Hf3Ga5 (Pmmm, no. 47) by LDA => electronic DOS in a window of about ±0.2 eV centered on the Fermi energy 0.479 states/eV per atom
BaSr2Ca3 (P4/mmm, no. 123), +2% biaxial strain in the (100) plane by TM => electronic DOS in a window of about ±0.2 eV centered on the Fermi energy 1.621 states/eV per atom
ZrPd7 (Fm-3m, no. 225), at 3 GPa by optPBE-vdW => electronic DOS in a window of about ±0.2 eV centered on the Fermi energy 0.820 states/eV per atom, G_VRH 61.04 GPa, Young's modulus (Voigt–Reuss–Hill average) 164.4 GPa, C11 223.1 GPa, C12 156.6 GPa, C44 91.57 GPa
Sr4Zn (I4/mmm), -1.2% biaxial strain in the (100) plane by BEEF-vdW => electronic DOS in a window of about ±0.2 eV centered on the Fermi energy 1.050 states/eV per atom, energy relative to the unstrained structure 1.777 meV/atom, mean in-plane normal stress in the tension-positive convention -0.479 GPa
Ti3N (P6_322, no. 182) by r2SCAN (remark: doubtful: the average over energy may be far from the value at the Fermi level itself, and can even change the other way) => electronic DOS in a window of about ±0.2 eV centered on the Fermi energy 0.476 states/eV per atom
NiAgCu5 (R3m, no. 160) by rVV10 => electronic DOS in a window of about ±0.2 eV centered on the Fermi energy 0.438 states/eV per atom
TaW2Ag (Fm-3m, no. 225) by HSE06 => electronic DOS in a window of about ±0.2 eV centered on the Fermi energy 0.524 states/eV per atom
HfAuSiAs (P4/nmm, no. 129) by SOGGA => electronic DOS in a window of about ±0.2 eV centered on the Fermi energy 0.202 states/eV per atom
Ir3Rh5 (P4/mmm) by PBEsol+SOC => electronic DOS in a window of about ±0.2 eV centered on the Fermi energy 1.146 states/eV per atom
PtCuPTe2 (Cmc2_1, no. 36) by MS2 => electronic DOS in a window of about ±0.2 eV centered on the Fermi energy 0.218 states/eV per atom
HgSnSTe (P4/mmm), at 2 GPa by WC => electronic DOS in a window of about ±0.2 eV centered on the Fermi energy 0.256 states/eV per atom, average Fermi velocity 7.889 10⁵ m/s
LaIrAs (I4_1md, no. 109), -4.5% uniaxial strain along [100] by r2SCAN (remark: doubtful: the average over energy may be far from the value at the Fermi level itself, and can even change the other way) => electronic DOS in a window of about ±0.2 eV centered on the Fermi energy 0.515 states/eV per atom
Co3PdNi2 (P3m1, no. 156) by WC => electronic DOS in a window of about ±0.2 eV centered on the Fermi energy 1.061 states/eV per atom, spin polarisation near the Fermi level -68.47 %, largest local magnetic moment (spin contribution) 1.798 μ_B
Nb6ZnBi2 (P-62m, no. 189), on the lattice of Zr6ZnBi2 by mBEEF => electronic DOS in a window of about ±0.2 eV centered on the Fermi energy 0.770 states/eV per atom
Mo (Fd-3m, no. 227) by MS2 => electronic DOS in a window of about ±0.2 eV centered on the Fermi energy 1.397 states/eV per atom
Ba2IrO6 (Fm-3m, no. 225), +4.5% biaxial strain in the (110) plane, other dimensions held by HISS (remark: doubtful: the cells may be in different spin or electronic states, so their differences needn't come from the stated change) => electronic DOS in a window of about ±0.2 eV centered on the Fermi energy 0.462 states/eV per atom, energy relative to the unstrained structure 13.81 meV/atom, mean in-plane normal stress in the tension-positive convention 4.530 GPa
Al4SnC2Se (P-6m2, no. 187), on the lattice of Sc4SnC2Se by HSE06 => electronic DOS in a window of about ±0.2 eV centered on the Fermi energy 0.186 states/eV per atom
Mo2Cr3Fe (R-3m, no. 166), on the lattice of Nb2Cr3Fe by optPBE-vdW => electronic DOS in a window of about ±0.2 eV centered on the Fermi energy 1.504 states/eV per atom, spin polarisation near the Fermi level -4.96 %, largest local magnetic moment (spin contribution) 0.818 μ_B
WCo2 (Fd-3m, no. 227), spins ferromagnetic by PBEsol => electronic DOS in a window of about ±0.2 eV centered on the Fermi energy 1.623 states/eV per atom, spin polarisation near the Fermi level -7.96 %, largest local magnetic moment (spin contribution) 0.157 μ_B
NiRuCu3 (Imm2, no. 44), +3.38% shear strain between [010] and [100] by HSE06 => electronic DOS in a window of about ±0.2 eV centered on the Fermi energy 0.548 states/eV per atom, energy relative to the unstrained structure 4.500 meV/atom, stress in shear 3.694 GPa
AlB2-type CrB2 by LDA => electronic DOS in a window of about ±0.2 eV centered on the Fermi energy 0.869 states/eV per atom, average Fermi velocity 2.691 10⁵ m/s, spin polarisation near the Fermi level 53.45 %, largest local magnetic moment (spin contribution) 0.516 μ_B; vs measured: ordered moment 0.5 μB (hexagonal C32 (AlB2-type), single crystal, for Cr, neutron scattering)
CuGe4Se3Te2 (I4mm) by LDA => electronic DOS in a window of about ±0.2 eV centered on the Fermi energy 0.389 states/eV per atom
SnWS2Se2 (P-3m1) by rev-vdW-DF2 => electronic DOS in a window of about ±0.2 eV centered on the Fermi energy 0.274 states/eV per atom
TiMo5 (Cmmm, no. 65) by r2SCAN => electronic DOS in a window of about ±0.2 eV centered on the Fermi energy 0.444 states/eV per atom, G_VRH 109.5 GPa, Young's modulus (Voigt–Reuss–Hill average) 285.7 GPa, VRH Poisson's ratio 0.305, speed of sound (longitudinal, polycrystalline) 6.455 km s⁻¹, transverse wave speed cT in a polycrystalline solid 3.420 km s⁻¹